Calculated properties

crystal & space group & case & theory & remark & volume [Å³/atom] & measured \\
\hline
Sc6Ga2N & Fm-3m & - & PET-OMAD-S (machine-learned potential) & - & 18.3 & - \\
orthorhombic Ir$_4$TiHf$_3$ & Imm2, #44 & (100) plane strained biaxially by -1.5% & r2SCAN meta-GGA & - & 16.4 & - \\
chalcopyrite zinc tin nitride & - & (001) plane strained biaxially by +1% & r2SCAN+D3(BJ) & - & 13.4 & - \\
triclinic C$_2$ClNO & P$\bar{1}$, #2 & - & rVV10 & - & 16.9 & - \\
monoclinic Cu$_3$PSSe$_3$ & Cm, #8 & - & PBE0 & - & 19.9 & - \\
orthorhombic Al$_3$WTi$_2$ & Cmmm, #65 & - & PET-OMAD-S (machine-learned potential) & - & 15.4 & - \\
BaGa2O4 & C2 & - & SevenNet-0 (machine-learned potential) & - & 16.4 & - \\
Cs3Li2I5 & Imm2 & - & MACE-MPA-0 (machine-learned potential) & - & 44.3 & - \\
L10 MnNi & P4/mmm & - & DFT (PBEsol) & doubtful: it relaxed to a cell whose proportions differ from the given one's by over 8% & 11.0 & volume 11.89 Å³/atom (diffraction) \\
orthorhombic In$_2$RhY & Cmcm, #63 & - & r2SCAN+SOC & - & 21.6 & - \\
rhombohedral Zn$_3$CdTe$_4$ & R3m, #160 & +1.5% strain applied along the [11$\bar{2}$0] axis & DFT (PBEsol) & - & 29.6 & - \\
MnIr5 & Cmmm & - & MACE-MPA-0 (machine-learned potential) & - & 14.2 & - \\
LaPdGaN & P4/nmm & - & optB88-vdW & - & 18.0 & - \\
tetragonal Fe$_3$WSi$_2$ & P4/mmm, #123 & - & HSE06 hybrid DFT & - & 10.9 & - \\
monoclinic P$_2$Se & P2$_1$/m, #11 & (001) plane strained biaxially by +1.5% & HSE06+D3(BJ) & - & 20.0 & - \\
CoNi2 & I4/mmm & -0.5% biaxial strain in the (001) plane & r2SCAN meta-GGA & - & 10.5 & - \\